Simulation summary

Crystal  Space group  Case  Theory  Remark  Ionization energy [eV]  expt.
aluminum(III) oxide  -  (0001)-oriented slab, about 13 Å thick, with Sc for the outermost Al  PBEsol  -  2.90  -
Ga1 In1 S3  Cm  (010) surface, 5.7 Å film  PBEsol  -  5.99  -
Ga3As2Bi  I-4m2  (100) surface, 8.5 Å film  PBE  -  4.28  -
Pb5S4Se  R-3m  (11-20) surface, 6.4 Å film  PBE  -  4.27  -
rutile titanium(IV) oxide  -  (001) surface, 4.5 Å film  vdW-DF  -  5.28  ionisation energy 7.57 eV (single crystal, (001) face, UPS work function plus XPS valence-band edge)
diamond-cubic Ge  Fd-3m  (111) surface, 9.8 Å film, hydrogen-capped  PBE  -  4.34  -
Al2CS  R3m  (11-20) surface, 10.4 Å film  r²SCAN+D3(BJ)  -  4.90  -
Ge2SbAuTe5  P3m1  (11-20) surface, 4.2 Å film  PBE  -  4.29  -
beta-HgS  F-43m  (110) surface, 12.5 Å film  PBE  -  5.51  HgS (phase not stated): ionisation energy 5.9 eV (photoelectric threshold)
diantimony tritelluride  R$\bar{3}$m  free-standing 2D crystal, 3 layers  r²SCAN+D3(BJ)  -  4.57  -
hafnium(IV) sulfide  P6$_3$/mmc  free-standing 2D crystal, 4 layers  LDA  -  6.33  -
Sb2 Se2 Sn1 Te2  R3m  free-standing 2D crystal, 1 layer  HSE06  doubtful  4.90  -
Cs3 F2 H1  Immm  (001) surface, 19.2 Å film  PBEsol  -  2.88  -
wurtzite AlP  P63mc  (11-20) surface, 7.8 Å film  PBE0@PBE  -  6.68  -
Hf1 O4 Sn1  Cmmm  (010) surface, 13.6 Å film  HSE06@PBE  -  8.72  -
Ge1 Si3  Pmn2$_1$  (100) surface, 7.8 Å film, hydrogen-capped  r²SCAN  -  4.98  -
In4AlPAs4  R3m  (11-20) surface, 6.4 Å film  PBE  -  5.08  -
α-tin(II) oxide  P4/nmm  free-standing 2D crystal, 4 layers  LDA  -  4.27  SnO (P4/nmm): ionisation energy 4.65 eV (film, p-type, measured in air, photoelectron spectroscopy in air)
Cd1 S2 Se1 Zn2  I$\bar{4}$m2  (100) surface, 9.9 Å film  MS2  -  5.92  -
zinc monoselenide  -  (110) surface, 6.1 Å film  PBEsol+D3(BJ)  -  5.76  ionisation energy 6.82 eV ((110) face)
Ba2OS  R-3m  (11-20) surface, 8.3 Å film  PBE+D3(BJ)  -  3.08  -
C2 Hf1 Si1  R3m  (11$\bar{2}$0) surface, 6.6 Å film  PBEsol  -  3.86  -
Pb5 S3 Se2  Immm  (010) surface, 12.2 Å film  HSEsol  -  4.93  -
orthorhombic germanium(II) selenide  -  free-standing 2D crystal, 1 layer  r²SCAN  -  4.59  GeSe (orthorhombic (GeS-type, Pnma)): ionisation energy 5.47 eV (photoemission)